Simulation summary

1. monoclinic Nb2TiZnO8 (space group No. 3): HSE06 calculated band gap 4.22 eV
2. monoclinic C4P2F12 (10-2) (space group No. 14), another cut: r2SCAN+rVV10 surface energy 0.11 J/m²
3. PrAl2Si2 (space group P-3m1), (0001) surface: PBEsol surface energy 0.98 J/m²
4. MnPtSb (space group F-43m), (111) surface: r²SCAN surface energy 1.11 J/m²
5. Ba2SiSe2S2 (space group P21/m): PBEsol ΔSCF, scaled to measurement estimated energy of Ce³⁺'s lowest 4f-5d absorption 3.28 eV
6. tetragonal Ga3Sc5 (105) (space group No. 140): r2SCAN+rVV10 surface energy 1.65 J/m²
7. PtSnSe (space group P213): r²SCAN density 10.34 g/cm³, energy above competing phases 7 meV/atom, cohesive energy 4.43 eV/atom
8. tetragonal V2LiF6 (space group No. 136): r2SCAN, with faces that a learned potential relaxed and DFT didn't formation energy of a 5 nm particle, from slabs that a learned potential relaxed and DFT didn't -3.163 eV per atom